Computed values

Within GLLB-SC, InGaAlN3 (P3m1, no. 156) (under uniaxial strain of +2.4% in the [0001] direction, other dimensions fixed) is found to have a calculated minimum direct energy gap of 1.549 eV.
Within GGA-PBE, RuPtInSb (Cm, no. 8) (-1.2% (001) biaxial strain) is found to have a volume per atom of 19.4 Å^3/atom.
Pb3S2Se (I4/mmm, no. 139) (under biaxial strain of +2.4% in the (001) plane, other dimensions fixed) was studied in GGA-PBEsol, where its hole effective mass mh* harmonically averaged over directions equals 0.160 m_e.
Within RPBE, HfZr3O8 (I-42m, no. 121) (-2.4% (001) biaxial strain) is found to have a calculated minimum direct energy gap of 4.206 eV.
Within GGA-PBE, Ti2CN (P4/mmm) (+1.5% biaxial strain in the (100) plane, other dimensions held) is found to have a DOS within ~0.2 eV of EF of 0.333 states/eV per atom, a Fermi velocity averaged over the Fermi surface of 5.746 10⁵ m/s, a ΔE vs. the undeformed cell of 8.465 meV per atom and a mean biaxial stress (tension positive) of 9.107 GPa.
Within r²SCAN, IrCu (P-6m2) is found to have a volume per atom of 13.2 Å^3/atom.
AlB7N8 (Cmm2, no. 35) was studied in PBE+D3(BJ), where its volume per atom equals 9.4 Å^3/atom.
Mg2Ni3Ga (R-3m, no. 166) was studied in LDA, where its DOS within ~0.2 eV of EF equals 0.458 states/eV per atom.
Experiment gives CdTe (F-43m) a volume of 34.01 Å³/atom (diffraction). zinc-blende CdTe (F-43m) was studied in r²SCAN, where its volume per atom equals 35.3 Å^3/atom.
Be2RuPt (P4/mmm, no. 123) was studied in GGA-PBEsol, where its K0 equals 238 GPa.
Within PET-MAD-S 1.6 (machine-learned potential), Ag2In2SeTe3 (Amm2, no. 38) is found to have a formation energy of -0.35 eV atom⁻¹.
In5GaP6 (P-4m2, no. 115) was studied in vdW-DF-cx, where its formation energy equals -0.20 eV atom⁻¹.